Calculated properties

[PBEsol] Pd (Fm-3m), +3.38% shear strain between [110] and [001]: dimensionless electron–phonon coupling λ_el-ph = 0.355, electronic MFP λ_e (T = 300 K) = 7.666 nm
[r²SCAN] LuAl2 (Fd-3m), on the lattice of YAl2: dimensionless electron–phonon coupling λ_el-ph = 0.379, electronic MFP λ_e (T = 300 K) = 7.211 nm
[r²SCAN] B2 RuTi: dimensionless electron–phonon coupling λ_el-ph = 0.128, electronic MFP λ_e (T = 300 K) = 37.12 nm
[r²SCAN] B2 OsTi, using the TiMo cell parameters: dimensionless electron–phonon coupling λ_el-ph = 0.080, electronic MFP λ_e (T = 300 K) = 53.11 nm
[PBEsol] cubic Laves phase LaAl2 (Fd-3m): dimensionless electron–phonon coupling λ_el-ph = 0.641, electronic MFP λ_e (T = 300 K) = 3.994 nm
[PBEsol] rock-salt TiN (Fm-3m): dimensionless electron–phonon coupling λ_el-ph = 0.671, electronic MFP λ_e (T = 300 K) = 4.357 nm
[PBEsol] C54 Si₂Ti, uniaxial [010] strain of +1.5%: dimensionless electron–phonon coupling λ_el-ph = 0.285, electronic MFP λ_e (T = 300 K) = 11.70 nm
[r²SCAN] bcc Na, sheared by +6.75% between the [110] and [001] axes: dimensionless electron–phonon coupling λ_el-ph = 0.170, electronic MFP λ_e (T = 300 K) = 45.76 nm [observed: unstrained Na (Im-3m): electron–phonon coupling constant = 0.16 (empirical, from tunnelling, Tc and specific heat)]
[r²SCAN] rock-salt CHf (Fm3̄m): dimensionless electron–phonon coupling λ_el-ph = 0.190, electronic MFP λ_e (T = 300 K) = 24.59 nm
[r²SCAN] RuSc (Pm3̄m), using the TiRu cell parameters: dimensionless electron–phonon coupling λ_el-ph = 0.320, electronic MFP λ_e (T = 300 K) = 15.39 nm
[r²SCAN] rock-salt YSb (Fm-3m) (remark: doubtful): dimensionless electron–phonon coupling λ_el-ph = 0.088, electronic MFP λ_e (T = 300 K) = 33.46 nm
[r²SCAN] L12 ZrAl3 (Pm-3m) (remark: doubtful): dimensionless electron–phonon coupling λ_el-ph = 0.401
[PBEsol] AuCu3-type MgPd₃: dimensionless electron–phonon coupling λ_el-ph = 0.293, electronic MFP λ_e (T = 300 K) = 12.26 nm
[PBEsol] rock-salt SbSc: dimensionless electron–phonon coupling λ_el-ph = 0.116, electronic MFP λ_e (T = 300 K) = 25.60 nm
[PBEsol] hexagonal close-packed Sr (remark: doubtful): dimensionless electron–phonon coupling λ_el-ph = 0.231, electronic MFP λ_e (T = 300 K) = 19.42 nm
[r²SCAN] CaF2-type Ga₂Pt: dimensionless electron–phonon coupling λ_el-ph = 0.687, electronic MFP λ_e (T = 300 K) = 8.003 nm
[PBEsol] B2 AgMg (Pm3̄m): dimensionless electron–phonon coupling λ_el-ph = 0.232, electronic MFP λ_e (T = 300 K) = 25.43 nm
[PBEsol] NbRuSi (F4̄3m), using the VRuSi cell parameters: dimensionless electron–phonon coupling λ_el-ph = 1.170, electronic MFP λ_e (T = 300 K) = 1.657 nm
[PBEsol] D022 Al₃Nb, uniaxial [110] strain of -2% (remark: doubtful): dimensionless electron–phonon coupling λ_el-ph = 0.066, electronic MFP λ_e (T = 300 K) = 44.61 nm
[PBEsol] B2 AgSc, external pressure of 7.5 GPa: dimensionless electron–phonon coupling λ_el-ph = 0.395, electronic MFP λ_e (T = 300 K) = 4.872 nm
[r²SCAN] rock-salt CTa: dimensionless electron–phonon coupling λ_el-ph = 0.978, electronic MFP λ_e (T = 300 K) = 3.632 nm [observed: electron–phonon coupling constant = 0.65 (rock salt, powder, by McMillan's formula, specific heat and Tc with McMillan formula)]
[r²SCAN] α-Ca, sheared by +3% between the [001] and [110] axes (remark: doubtful): dimensionless electron–phonon coupling λ_el-ph = 0.125
[PBEsol] MgCu2-type Zn₂Zr: dimensionless electron–phonon coupling λ_el-ph = 0.731, electronic MFP λ_e (T = 300 K) = 1.776 nm
[PBEsol] C15 LaMg2 (Fd-3m): dimensionless electron–phonon coupling λ_el-ph = 0.705, electronic MFP λ_e (T = 300 K) = 2.731 nm
[r²SCAN] AlB2-type ScB2 (P6/mmm), +1.5% shear strain between [11-20] and [1-100]: dimensionless electron–phonon coupling λ_el-ph = 0.320, electronic MFP λ_e (T = 300 K) = 13.44 nm
[PBEsol] Os (P6₃/mmc), sheared by +0.75% between the [0001] and [11̄00] axes: dimensionless electron–phonon coupling λ_el-ph = 0.411, electronic MFP λ_e (T = 300 K) = 8.660 nm [observed: Os (P63/mmc): electron–phonon coupling constant = 0.382 (by McMillan's formula, from measured Tc and Debye temperature, Coulomb pseudopotential 0.122, McMillan equation)]